Simulation summary

## SnAlTe (C2/m, monoclinic)
r2SCAN+D3(BJ) results
bulk modulus B_0: 27 GPa

## AlZr3S (Cmcm, orthorhombic), neutral sulfur-on-aluminum antisite defect, 30-atom cell
r2SCAN+SOC results
electronic DOS in a window of about ±0.4 eV centered on the Fermi energy: 0.570 states/eV per atom

## In3Ga3Al4P6Sb4 (Cm)
SG4 results
volume: 25 Å³/atom

## Bi3AsTe3 (P21/m, monoclinic)
PET-OMAD-S (machine-learned potential) results
bulk modulus B_0: 30 GPa

## La2NSeF (C2/m, monoclinic)
HISS results
remark: doubtful
orientationally averaged effective hole mass (harmonic average): 1.419 m_e

## Sn3CuAu2 (P6322, hexagonal), (11-20) surface plane, 3.7 Å film
r2SCAN results
mean nearest-neighbour distance: 2.678 Å
geometric slab thickness excluding atomic radii: 2.633 Å
shortest interatomic distance: 2.635 Å

## ordered Mg0.75Cd0.25B2 (P6/mmm, hexagonal)
LAK results
remark: doubtful: it includes the strain energy of another functional's geometry
heat of formation: 0.0 eV per atom

## PtHf3Se8 (C2/m, monoclinic), 2D sheet, 1 layer
rVV10 results
computed bandgap: 0.6 eV

## ordered Si0.5Sn0.5 (Cm, monoclinic), gallium replacing tin (next to 4 Si), 25% Ga
PBEsol results
electronic DOS in a window of about ±0.4 eV centered on the Fermi energy: 0.232 states/eV per atom

## BiAgF4 (P4/mmm, tetragonal)
PBEsol results
elastic stiffness constant C33: 104.0 GPa
elastic stiffness constant C44: 14.24 GPa
Poisson's ratio ν_H in the Hill approximation: 0.366
polycrystalline longitudinal elastic wave velocity v_l: 3.922 km/s
shear sound speed (polycrystalline): 1.805 km/s
Debye characteristic temperature from elastic data: 245.4 K

## LaRhNiGa2 (P4/nmm), neutral Rh-on-Ni antisite, 30-atom cell
r2SCAN results
electronic DOS in a window of about ±0.4 eV centered on the Fermi energy: 0.543 states/eV per atom

## MgZnSe2 (Pna21)
PBEsol results
volume: 24 Å³/atom

## SnAg2MgS4 (P-42m, tetragonal)
HSE06 results
cell length a: 5.662 Å
cell length c: 6.006 Å

## Bi2In2Zr5Hf3 (Imm2, orthorhombic)
SevenNet-0 (machine-learned potential) results
arithmetic mean of the Voigt and Reuss shear moduli: 25.10 GPa
E_Hill: 69.64 GPa
frequency of the highest optical mode at Γ in the computed cell: 139.0 1/cm
enthalpy of mixing ΔH_mix from the Cmmm end members Hf4InBi and Zr4InBi: -0.147 meV/atom
Poisson's ratio ν_H in the Hill approximation: 0.387
polycrystalline longitudinal elastic wave velocity v_l: 3.725 km/s

## Hf2N2Se (Immm, orthorhombic), (100) surface plane, 12.4 Å film
HISS results
valence band maximum below the vacuum level: 4.5 eV

## Ni6Sc2Si (C2/m, monoclinic)
SevenNet-l3i5 (machine-learned potential) results
bulk modulus B_0: 154 GPa

## ZnAu2Pt (P4mm, tetragonal), nickel replacing zinc, 1 in 8
mBEEF results
electronic DOS in a window of about ±0.4 eV centered on the Fermi energy: 0.351 states/eV per atom

## BaYPt2 (P4/mmm)
MS-PBEl results
computed bandgap: 0.0 eV

## GaAuCa (Imm2, orthorhombic)
PET-OMat-S (machine-learned potential) results
bulk modulus B_0: 59 GPa

## MnFr2Cl4 (I4/mmm, tetragonal)
LC-ωPBE results
computed widest gap in the density of states around E_F: 10.11 eV
computed E_gap (HOMO-LUMO): 10.11 eV
maximum atom-resolved spin moment: 4.609 μ_B

## SnPbO3 (R-3, rhombohedral)
r2SCAN+rVV10 results
volume: 16 Å³/atom
measured: SnPbO3 (Fd-3m): volume = 15.39 Å³/atom (diffraction)

## Sc4Rh2AuCu (R-3m)
r2SCAN results
cell length a: 4.609 Å
cell length c: 22.66 Å

## AgHg2InS4 (I-42m)
r2SCAN results
remark: doubtful: the gap is so narrow that the bands may be inverted
electron effective mass m*: 0.05 m_e

## BiPtSe (P213, cubic), (001) surface plane, 6.4 Å film
PBEsol results
valence band maximum below the vacuum level: 4.5 eV